* baddeleyite-type TiO2 in P21/c: PBEsol0 computed energy gap 4.52 eV; vs measured: TiO2 (anatase, I41/amd): band gap 3.2 eV
* InGaZnO4 in #160: PBE+D3(BJ) computed energy gap 1.08 eV; vs measured: InGaZnO4 (phase not stated): band gap 3.4 eV